Calculated properties

monticellite (calcium magnesium orthosilicate) was studied in an estimate of Ce³⁺'s light (PBEsol ΔSCF and a learned potential's force constants), where its estimated ΔE_Stokes(Ce³⁺) equals 0.24 eV and its estimated spectral width of each of the two luminescence bands of trivalent cerium at 300 K equals 213 meV.

Al6CON4 in P21 was studied in HSE06, where its computed band gap Eg equals 4.91 eV.

PaLuO4 in I41/amd was studied in r2SCAN, where its modulus of elasticity in shear equals 91 GPa and its elastic modulus equals 238 GPa.

Within r²SCAN+rVV10, the (10-11) surface of GeS in P63mc (remark: perhaps lowered by a distortion) is found to have a specific surface energy of 0.30 J m⁻².

Within r2SCAN, TiV2O7 in C2 is found to have a mean atomic volume of 13.3 Å³/atom.

ordered BeTe0.5Se0.5 in Pna21 was studied in HSE06, where its computed min. direct gap equals 3.45 eV.

Within HSE06, TiAlLaBaO6 in P4mm is found to have a computed band gap Eg of 3.20 eV.

Within r2SCAN, the (111) surface of AgBi5Ta4O18 in Cm is found to have a specific surface energy of 0.89 J m⁻².

Sc3La2O7(001) in C2/m was studied in r2SCAN, where its specific surface energy equals 1.30 J m⁻².

Within r²SCAN+rVV10, Ir2BaGe2 in I4/mmm is found to have a density ρ of 10.60 g cm⁻³, a ΔE vs. competing phases of -88 meV/atom, an atomisation energy per atom of 5.80 eV/atom and a Fermi-level density of states of 0.20 per eV per atom.

Ti4Hf4ScN11 in C2/m was studied in r2SCAN, where its formation enthalpy equals -1.85 eV/atom.

An isolated Cu solute atom in Ga11Os20Hf14 in I4/m was studied in r2SCAN, where its enthalpy of solution of Cu equals 1.14 eV, its enthalpy of solution of Cu at saturation equals 1.14 eV, its V(cell with one Cu solute) − V(pristine cell) equals 1.1 Å^3 and its solution enthalpy difference (at saturation minus from the element) equals 0.00 eV.